Calculated properties

## NaCl (table salt), ε_[001] = -1%, uniaxial
revPBE results
mean atomic volume: 24.3 Å³ per atom
experimental value: unstrained NaCl (Fm-3m): volume = 22.43 Å³/atom (298 K, diffraction)

## nitratine (NaNO3) in R-3c
GGA-PBEsol results
lattice parameter a: 5.118 Å
cell parameter along the c axis: 16.55 Å
calculated density: 2.257 g/cm^3
mean nearest-neighbour distance: 1.487 Å
minimum first-shell distance around Na: 2.404 Å
longest Na bond length in the first coordination shell: 2.404 Å
experimental value: a = 5.07, c = 16.81 Å (calcite type, single crystal, Laue X-ray diffraction), density = 2.257 g/cm³ (given as specific gravity)

## Pt3Fe in Pm-3m, at the lattice parameters of Co3Fe
r²SCAN results
magnetic moment: 1.00 μ_B/atom
experimental value: unstrained Fe0.25Pt0.75 (alloy, Fm-3m): saturation moment per atom = 0.94 μB (4.2 K, magnetization)

## Sn4S3Se, sheet
rev-vdW-DF2 results
E_vac − E_VBM: 4.49 eV

## ordered MnS0.5Se0.5 in C2/m
PET-OMat-S (machine-learned potential) results
E_f: -0.43 eV/atom

## Ba2CdOsO6 in Fm-3m
HSEsol results
magnetic moment: 0.20 μ_B/atom

## Li3BN2 in I41/amd
PET-OMat-S+D3(BJ) (machine-learned potential) results
mean atomic volume: 8.9 Å³ per atom
experimental value: Li3BN2 (P42/mnm): volume = 9.45 Å³/atom (diffraction)

## wurtzite ZnS in P63mc
PBE0@PBE results
calculated band gap E_g: 3.95 eV
experimental value: band gap = 3.91 eV (2H, 2 K, gap at Gamma)